With r²SCAN+rVV10, we obtain for Li5AsSe (R3m) an average volume per atom of 16.1 Å³ per atom.
With r²SCAN, we obtain for CaRhIn (Pnma) a shear elastic modulus of 25 GPa and a Young's modulus of 68 GPa.
With r²SCAN0, we obtain for TlB$_2$F$_7$ (C2) an average volume per atom of 14.7 Å³ per atom.
With r²SCAN, we obtain for CuFeO(AsO4) (C2/c) a magnetic moment of 0.00 μB/atom.
Calculations on ScCuGe (R3m) with r²SCAN yield an average volume per atom of 16.7 Å³ per atom.
As measured, TlPbI3 (Cmcm) has a volume of 40.81 Å³/atom (diffraction). Calculations on TlPbI3 (Cmcm) with PBE yield an average volume per atom of 43.6 Å³ per atom.
With HSEsol, we obtain for KAu$_2$As (I4$_1$/amd) a computed minimum direct energy gap of 0.99 eV, a volumetric mass density of 6.54 g/cc and a signed distance to the hull of all other phases (positive above) of 66 meV per atom.
Calculations on α-MnAs (P6$_3$/mmc) (double counting: fixed, kelvin: 600) with PBEsol+DMFT at 600 K with a fixed double counting yield a magnetic-ion character at the poorer band edge in DMFT, set to 0 if gapless or if a wide band determines the gap of 0.0 %.
Experimentally, CsNdTa2O7 (phase not stated) has a band gap of 4.4 eV (powder). With HSE06, we obtain for CsNdTa2O7 (P4/mmm) (remark: 4f levels left out) a computed bandgap of 3.80 eV.
With r²SCAN, we obtain for K$_2$HfF$_6$ (Cccm) a magnetic moment of 0.00 μB/atom.
With r²SCAN+rVV10, we obtain for TlYSe$_2$ (P6$_3$/mmc) a computed bandgap of 1.46 eV.
Calculations on KLa2NbO6 (P21/c) with r²SCAN yield an average volume per atom of 15.5 Å³ per atom.